First-principles data

DFT-HSE06 gives zircon-type ScPO4 [I41/amd] a calculated Eg of 6.79 eV. As measured, it has a band gap of 7.2 eV.
DFT-PBEsol predicts that NaAgTa2O6 [R3, No. 146] (under 2 GPa) has a lattice constant a of 5.477 Å, a c of 13.65 Å, a ρ of 8.271 g cm⁻³ and a mean nearest-neighbour distance of 2.057 Å.
AM05 gives Na3BaLuSe4 [P-43m, No. 215] (uniaxial strain ∥ [001]: +1.5%) a directional harmonic mean hole mass ⟨1/mh*⟩⁻¹ of 1.156 m_0.
LDA (VWN) predicts that InS [P63/mmc] (started as NiAs type) (remark: doubtful: it includes the strain energy of another functional's geometry) has a ΔE relative to P63/mmc of 102.0 meV atom⁻¹.
DFT-r2SCAN gives AgV5O8 [Pmna, No. 53] a highest spin moment of any atom of 1.970 μB.
SevenNet-l3i5 (machine-learned potential) gives HfGeSi2O8 [Imm2, No. 44] (under 20 GPa) a mean atomic volume of 8.9 A^3/atom.
DFT-PBEsol gives Cd5BeSe6 [P-3m1] a ρ of 6.917 g cm⁻³, a mean nearest-neighbour distance of 2.732 Å, a lattice constant a of 3.872 Å, a c of 19.32 Å and an avg. NN distance at the Be site (6 neighbors) of 2.572 Å.
DFT-PBE predicts that Ti5Nb [Pmmm, No. 47] (-1.2% isotropic strain within the (010) plane) has a maximum first-shell bond length around titanium of 3.033 Å and a perpendicular strain ε⊥ along the (010) normal of 2.222 %.